Computed values

Compound  Space group  Theory  Reuss bulk modulus at 300 K by a learned potential [GPa]  measured
anti-K2NiF4-type Br2K4O  -  PET-MAD, Reuss's bound at 300 K, on a structure that the potential relaxed and DFT didn't  14.5  -
β-Li2O3Ti  -  a learned potential, Reuss's bound at 300 K, on a structure that the potential relaxed and DFT didn't  106.6  -
CoLi3O4  P-1, no. 2  a learned potential, Reuss's bound at 300 K, on a structure that the potential relaxed and DFT didn't  90  -
CaLaNO  F-43m, no. 216  a learned potential, Reuss's bound at 300 K, on a structure that the potential relaxed and DFT didn't  104.6  -
MgRuSn  P4/nmm  a learned potential, Reuss's bound at 300 K, on a structure that the potential relaxed and DFT didn't  80  -
Pd3Y4  I-43d, no. 220  a learned potential, Reuss's bound at 300 K, on a structure that the potential relaxed and DFT didn't  74.3  -
DyRhBi  P-62m  a learned potential, Reuss's bound at 300 K, on a structure that the potential relaxed and DFT didn't  101  -
MoP4Ti  Cm, no. 8  PET-OMAD, Reuss's bound at 300 K (on a structure that the potential relaxed and DFT didn't)  141  -
F2Mg  P-31m, no. 162  PET-OMAD, Reuss's bound at 300 K (on a structure that the potential relaxed and DFT didn't)  93  F2Mg (P42/mnm): bulk modulus = 101.9 GPa (298 K, ultrasonic pulse superposition)
Hg3Tb  P6_3/mmc, no. 194  a learned potential, Reuss's bound at 300 K, on a structure that the potential relaxed and DFT didn't  70.7  -
RbK4AgSb2  R-3m  a learned potential, Reuss's bound at 300 K, on a structure that the potential relaxed and DFT didn't  14.9  -
CdK2S4Sn  P2/m, no. 10  PET-OMAD, Reuss's bound at 300 K (on a structure that the potential relaxed and DFT didn't)  41  -